Calculated properties

LaCuNb2O7Br (space group #123) was studied in PET-OMat-S (machine-learned potential), where its volume per atom equals 15.3 Å^3/atom.
Within hybrid DFT (HSE06), MgVO3 (space group #63) (biaxially strained by +0.8% in the (100) plane) is found to have a volume per atom of 14.0 Å^3/atom. In the lab, unstrained MgVO3 (Cmmm) shows a volume of 13.88 Å³/atom (diffraction).